Calculated properties

Formula	Symmetry	Functional	Result	measured
lanthanum dititanate pyrochlore	-	PBE	volume 13.1 Å³ per atom	La2Ti2O7 (P21): volume = 12.65 Å³/atom (diffraction)
ordered Sn0.5Ge0.25Si0.25O2	P2, No. 3	PBEsol	calculated widest gap near the Fermi level 2.038 eV; calculated gap between filled and empty levels 2.038 eV	-